DFT results

formula  space group  system  theory  remark  result  experiment
α′-Ag3In  Pm-3m  -  LDA  doubtful  mean Fermi velocity 12.14 10⁵ m/s  -
Al2PAs  R3m  +4.5% biaxial strain in the (0001) plane  HSE06@PBE  -  computed smallest direct gap 2.050 eV  -
Zr2N2ClBr  -  sheet  LDA  -  formation energy -2.30 eV per atom  -
orthorhombic SiO2  Ima2, #46  -  WC  -  computed smallest direct gap 6.795 eV  SiO2 (P42/mnm): optical gap = 8.75 eV (single crystal, 290 K, optical absorption threshold)
Ba3VP3  P21/c  -  PBE  -  net magnetic moment 0.00 μB per atom  -
rhombohedral Hf2Si  R-3m, #166  constrained to the Ti2Si lattice  PBE  without LO-TO splitting  highest zone-center phonon frequency 455 cm⁻¹  -
rhombohedral ordered Ge0.75Si0.25  R-3m, #166  (0001)-plane biaxial strain: +1.5%, cell clamped out of plane  GFN1-xTB (tight binding)  without LO-TO splitting  highest zone-center phonon frequency 361 cm⁻¹  -
rhombohedral ordered Ba0.5Ca0.5FCl  R-3m, #166  -  PBE  -  mean electron effective mass 1.00 electron masses  -
trigonal AuBSe2  P3m1, #156  ε_biax = -3% in the (0001) plane  rSCAN  -  computed band gap 0.00 eV  -
tetragonal ordered In0.5Sc0.5N  P-4m2, #115  -  PET-OMAD-S (machine-learned potential)  -  volume 14.8 Å³ per atom  -
L10 NiFe  P4/mmm, #123  -  PBE  without LO-TO splitting  highest zone-center phonon frequency 286 cm⁻¹  -
2H-GaSb  -  -  PBEsol+D3(BJ)  without LO-TO splitting  highest zone-center phonon frequency 234 cm⁻¹  GaSb (F-43m): highest zone-centre phonon = 226 cm⁻¹ (by Raman scattering, on a bulk sample)
post-perovskite CoNaF3  -  -  MACE-MPA-0 (machine-learned potential)  -  volume 12.4 Å³ per atom  CoNaF3 (Pnma): volume = 11.83 Å³/atom (293 K, diffraction)
orthorhombic Ti2LuCsO6  Amm2, #38  -  r2SCAN  -  formation energy -3.11 eV per atom  -
tetragonal Ni9PtFeMn  P4mm, #99  -  PET-OMat-S (machine-learned potential)  -  elastic constant C44 122.8 GPa  -
MnNb2O6  P42/mnm  -  PBEsol  -  density 5.419 g/cm³; mean distance to the nearest neighbour 1.995 Å; lattice constant a 4.733 Å; lattice constant c 9.211 Å; mean distance from the Mn site to its 6 nearest neighbours 2.105 Å  MnNb2O6 (columbite, Pbcn): density = 5.27 g/cm³ (X-ray density)
tetragonal Ti2La3N3O4  I-4m2, #119  ε_biax = -4.5% in the (001) plane  CHGNet 0.3.0 (machine-learned potential)  -  energy relative to the unstrained cell 39.55 meV/atom; mean in-plane stress, positive in tension -10.11 GPa  -
SnPtS2Se2  P3m1  -  SevenNet-l3i5+D3(BJ) (machine-learned potential)  -  volume 20.9 Å³ per atom  -
orthorhombic CoGe2  Cmce, #64  -  PBEsol  -  longest distance from Ge to its first shell of neighbours 2.980 Å  -
Sc2Ru3Ni3C2  P-4m2  +1% biaxial strain in the (001) plane  r2SCAN  -  volume 12.5 Å³ per atom  -
triclinic Se5S  P1, #1  uniaxially strained by +2% along [001]  r2SCAN+D3(BJ)  -  mean transverse strain -0.551 %  -
TaSbO5  Amm2  -1.6% uniaxial strain along [010]  PBEsol  -  longest distance from O to its first shell of neighbours 2.217 Å; mean transverse strain 0.407 %  -
tetragonal ordered BaHf0.5Zr0.5O3  P4/mmm, #123  -  r2SCAN  -  computed smallest direct gap 4.067 eV  -
hexagonal TaFeN2  P-6m2, #187  -  PET-OMat-S (machine-learned potential)  -  shear modulus (Hill average) 73.48 GPa; Young's modulus (Hill average) 201.6 GPa; elastic constant C11 510.4 GPa; elastic constant C12 178.2 GPa; elastic constant C13 105.8 GPa; elastic constant C33 556.0 GPa  -